First-principles data

| compound | symmetry | expt. | method | volume [Å³/atom] |
|---|---|---|---|---|
| Rb₂CoSe₂ (rubidium cobalt selenide) | Ibam | - | r2SCAN+rVV10 | 30.9 |
| ThTe2I2 | C2/m | volume = 39.44 Å³/atom (diffraction) | r2SCAN+rVV10 | 40.1 |